Calculated properties

Formula	Space group	Case	lab value	Theory	Atomic volume [Å3/atom]
rhombohedral AsSbSeTe2	R3m	-	-	DFT-LDA	27.4
monoclinic vanadium tungsten silicide VWSi4	C2/m	-	-	SevenNet-0 (machine-learned potential)	13.3
double perovskite LiSr2ReO6	Fm-3m	+2% uniaxial strain along [111]	-	r²SCAN+SOC	12.2
schafarzikite-type NiSb2O4	-	-	volume = 14.79 Å³/atom (diffraction)	PBE+U	15.6
trigonal niobium zirconium nitride NbZr2N3	P-3m1	-	-	DFT (PBEsol)	11.3
monoclinic tantalum niobium selenide TaNb3Se8	P2/m	-	-	GFN1-xTB (tight binding)	18.4
triclinic gold aluminum platinum fluoride AuAlPt2F12	P-1	-	-	DFT (PBEsol)	13.3
face-centered cubic ruthenium	-	-	Ru (P63/mmc): volume = 13.55 Å³/atom (diffraction)	LAK	14.1